formula, space group, functional, volume [Å³/atom], experiment
alpha-germanium selenide, Pnma, r²SCAN+D4, 23.9, volume 22.57 Å³/atom (diffraction)